According to PET-OMat-S (machine-learned potential), the zirconium tin nitride Zr3Sn3N8 (No. 146) has a cell volume per atom of 15.9 Å3/atom.
At the DFT-LDA level, WSeTe (No. 186) (-2.25% biaxial strain in the (0001) plane) shows a cell volume per atom of 21.1 Å3/atom.
According to MACE-MPA-0 (machine-learned potential), the zirconium tungsten silicide Zr4WSi5 (No. 166) (at 4 GPa) has a cell volume per atom of 18.1 Å3/atom.
According to DFT (PBE), Fe3Ge (Pm-3m) has a cell volume per atom of 12.0 Å3/atom. In experiments on Fe3Ge (P63/mmc), the volume is 12.21 Å³/atom (diffraction).
According to PBE+U, LiMnRhF6 (P42nm) has a cell volume per atom of 12.3 Å3/atom.
At the PET-OMat-S (machine-learned potential) level, the niobium molybdenum oxide NbMoO5 (No. 38) (-1% biaxial strain in the (010) plane) shows a cell volume per atom of 13.9 Å3/atom.
According to DFT (PBEsol), the tantalum niobium oxide Ta3NbO10 (No. 38) (-3.6% biaxial strain in the (001) plane) has a cell volume per atom of 16.4 Å3/atom.
At the PET-MAD-S 1.6 (machine-learned potential) level, the molybdenum carbide Mo2C (No. 60) shows a cell volume per atom of 12.4 Å3/atom.
At the SevenNet-l3i5 (machine-learned potential) level, the titanium niobium nitride TiNb2N3 (No. 12) shows a cell volume per atom of 10.6 Å3/atom.
At the DFT (PBE) level, the potassium lithium osmium oxide K2LiOs2O6 (No. 148) (-2.4% uniaxial strain along [0001]) shows a cell volume per atom of 14.1 Å3/atom.
According to MACE-MPA-0 (machine-learned potential), ilmenite TiFeO3 (R-3) (+1.2% biaxial strain in the (0001) plane) has a cell volume per atom of 11.2 Å3/atom. Experimentally, unstrained TiFeO3 (R-3) has a volume of 10.53 Å³/atom (diffraction).
At the DFT (PBEsol) level, the titanium tungsten nitride TiW2N3 (No. 139) shows a cell volume per atom of 10.0 Å3/atom.
According to rigid-ion Morse (force field), TiSi2O6 (No. 21) (at 3 GPa) has a cell volume per atom of 15.1 Å3/atom.
According to SCAN, alpha-Sn (Fd-3m) has a cell volume per atom of 34.9 Å3/atom. In the lab, it shows a volume of 34.19 Å³/atom (diffraction).
At the PET-MAD-S 1.6 (machine-learned potential) level, MgGa2GeN4 (Pmm2) (-2% biaxial strain in the (001) plane) shows a cell volume per atom of 11.4 Å3/atom.
At the GFN1-xTB (tight binding) level, the cobalt gold nickel silicide CoAuNi2Si4 (No. 6) (-2% biaxial strain in the (001) plane) (remark: doubtful: it relaxed to a cell whose proportions differ from the given one's by over 8%) shows a cell volume per atom of 14.1 Å3/atom.